Simulation summary

K3La(PO4)2 (space group P21/m) was studied in r2SCAN, where its stiffness matrix element C46 equals -1.3 GPa. C22H12N2O2S (space group P-1) was studied in r²SCAN with spin–orbit coupling, where its spin splitting ΔE_VB equals 0.00 meV, its α (VB spin splitting) equals 0.00 eV Å, its conduction band spin-splitting energy equals 0.00 meV and its spin-splitting parameter α of the conduction band equals 0.00 eV Å. Within HSE06, C12H21NO4 (space group P1) is found to have a calculated band gap of 6.41 eV. Within r2SCAN, Zr4TiN5 (space group I4/m) is found to have an electric field gradient (EFG) V_zz at zirconium nuclei of 1.31 ×10²¹ V/m², a (V_xx − V_yy)/V_zz at the Zr site of 0.16, a magnitude of the Zr quadrupole coupling constant of 5.59 MHz, a highest pure quadrupole resonance frequency of zirconium of 1.67 MHz, an electric field gradient (EFG) V_zz at titanium nuclei of 1.51 ×10²¹ V/m² and a (V_xx − V_yy)/V_zz at the Ti site of 0.00. Within r2SCAN, Ba2Au4Zn3Sn (space group P-4m2) is found to have a DOS at the Fermi level (SOC included) of 0.37 per eV per atom. Within r²SCAN+rVV10, Sr4PdAu (space group C2/c) is found to have a DOS at E_F of 0.69 per eV per atom. Ba3CaNi (space group Pm-3m) was studied in r2SCAN, where its interband imaginary permittivity ε″ at 3 eV equals 4.2 and its interband imaginary permittivity ε″ at 5 eV equals 2.5. In experiments on MnGa2Se4 (I-4), the bulk modulus is 44 GPa (low-pressure tetragonal phase, high-pressure X-ray diffraction). defect chalcopyrite MnGa2Se4 was studied in r2SCAN, where its modulus of rigidity equals 21.4 GPa, its modulus of elasticity equals 54.2 GPa, its Poisson's ratio (μ) equals 0.27, its ρ equals 4.81 g/cm^3, its bulk modulus B equals 38.8 GPa and its universal elastic anisotropy (A_U) equals 0.96. Zr3V2Ge3 (space group P63/mcm) was studied in r2SCAN, where its modulus of rigidity equals 82.0 GPa, its modulus of elasticity equals 203 GPa, its Poisson's ratio (μ) equals 0.24, its ρ equals 7.05 g/cm^3, its bulk modulus B equals 129 GPa and its universal elastic anisotropy (A_U) equals 0.46. Within r2SCAN, ZrPtAu (space group Cmcm) is found to have an interband imaginary permittivity ε″ at 0.5 eV of 2.7, an interband imaginary permittivity ε″ at 0.75 eV of 1.7, an interband imaginary permittivity ε″ at 1 eV of 4.3, an interband imaginary permittivity ε″ at 1.25 eV of 8.5, an interband imaginary permittivity ε″ at 1.5 eV of 14 and an interband imaginary permittivity ε″ at 2 eV of 12. Within r²SCAN+U shifted to the HSE06 gap, Ag3Mn(PO4)2 (space group P-1) is found to have a long-wavelength index of refraction of 1.98, a high-frequency dielectric constant ε_∞ of 3.92, a refractive index at 589 nm of 2.06, a long-wavelength birefringence of 0.131, a double refraction for 589 nm light of 0.188 and a threshold energy for direct absorption of 1 per micrometer of 2.74 eV. FePd2 (space group I4/mmm) was studied in r2SCAN, where its plasma energy ħω_p equals 5.87 eV, its √⟨v_F²⟩ equals 6.21 ×10⁵ m/s, its λ × ρ_0 equals 11.5 ×10⁻¹⁶ Ω m², its ω_p,min equals 5.73 eV, its ω_p,max equals 5.95 eV and its ρ_0λ along the best axis equals 10.9 ×10⁻¹⁶ Ω m².